{"formula": "tetragonal InAl2BN4", "sg": "P-42m", "xc": "PBEsol on HSE06 bands + SOC", "μh (⊥ c, 300 K) [cm²/Vs]": 112.7, "hole drift mobility μp (∥ c, T = 300 K) [cm²/Vs]": 340.1, "average hole mobility in the strained plane at 300 K [cm²/Vs]": 112.7, "p-type carrier mobility at 300 K, perpendicular to the plane of applied strain [cm²/Vs]": 340.1}
{"formula": "rhombohedral Ge6SiC", "sg": "R3m", "case": "under uniaxial strain of +0.5% in the [0001] direction", "xc": "r²SCAN", "cell length a [angstrom]": 3.818, "c-axis length [angstrom]": 37.59, "ρ_calc [g cm⁻³]": 4.995, "average nearest-neighbour interatomic distance [angstrom]": 2.248, "minimum distance from Si to its nearest neighbors [angstrom]": 1.892, "distance from Si to its farthest first-shell neighbor [angstrom]": 1.892}
{"formula": "monoclinic Ta-Ni-Ir compound Ta4NiIr7", "sg": "C2/m", "case": "ε_biax = +1% in the (001) plane", "xc": "PET-OMat-S (machine-learned potential)", "strain energy per atom [meV per atom]": 4.511, "avg. in-plane stress (+ = tension) [GPa]": 4.635}
{"formula": "orthorhombic aluminum niobate (AlNbO4)", "sg": "Cmmm", "case": "ε_biax = +1% in the (100) plane", "xc": "DD-r2SCANH", "theoretical band-gap energy [eV]": 3.71}
{"formula": "MgPt6Cu", "sg": "Fm-3m", "xc": "r²SCAN", "mean atomic volume [Å³ per atom]": 14.8}
{"formula": "rhombohedral magnesium yttrium oxide (Mg3Y2O6)", "sg": "R3m", "xc": "GGA-PBEsol", "static k value": 12.6}
{"formula": "trigonal titanium tin tantalum selenide (TiSnTaSe6)", "sg": "P3m1", "xc": "r2SCAN+rVV10", "density of states within about 0.2 eV of the Fermi energy [states/eV per atom]": 0.328}
{"formula": "trigonal copper hafnium phosphide (Cu2HfP2)", "sg": "P-3m1", "case": "at 4 GPa", "xc": "GGA-PBEsol", "remark": "without LO-TO splitting", "highest-frequency Γ mode without LO–TO splitting [cm⁻¹]": 371}
{"formula": "rhombohedral BaMgC2O6", "sg": "R-3", "xc": "r2SCAN+D4", "remark": "without LO-TO splitting", "highest-frequency Γ mode without LO–TO splitting [cm⁻¹]": 1462}
{"formula": "tetragonal tantalum zinc silicide (TaZn2Si)", "sg": "P4/mmm", "xc": "r²SCAN", "resistivity–mean free path product in the basal plane [10⁻¹⁶ Ω m²]": 7.370, "c-axis resistivity scaling figure of merit (ρ0λ) [10⁻¹⁶ Ω m²]": 10.52}
{"formula": "Li2AgSn", "sg": "Fm-3m", "xc": "GGA-PBEsol", "mean atomic volume [Å³ per atom]": 16.5, "experimental value": "volume = 17.68 Å³/atom (diffraction)"}
{"formula": "trigonal TaSnS3Se", "sg": "P3m1", "xc": "LDA", "mean atomic volume [Å³ per atom]": 20.2}
{"formula": "orthorhombic ordered Mg0.6Zn0.4O", "sg": "Immm", "xc": "revTPSS", "remark": "doubtful: it includes the strain energy of another functional's geometry", "formation enthalpy [eV/atom]": -2.21}
{"formula": "monoclinic ordered Rb0.5Na0.5SbS2", "sg": "C2", "xc": "GGA-PBEsol", "orientationally averaged effective hole mass (harmonic average) [m_0]": 0.747, "G_VRH [GPa]": 5.80, "Young's modulus E in the Hill approximation [GPa]": 15.75, "isotropic Poisson ratio (VRH)": 0.357, "longitudinal wave velocity of the polycrystalline aggregate [km/s]": 2.711}
{"formula": "gamma-TeO2", "sg": "P212121", "case": "-1.2% uniaxial strain along [100]", "xc": "AM05", "mean atomic volume [Å³ per atom]": 15.7, "experimental value": "unstrained TeO2 (P212121): volume = 15.23 Å³/atom (diffraction)"}
{"formula": "orthorhombic K2MgBrClI2", "sg": "Immm", "xc": "SevenNet-0 (machine-learned potential)", "incompressibility [GPa]": 19}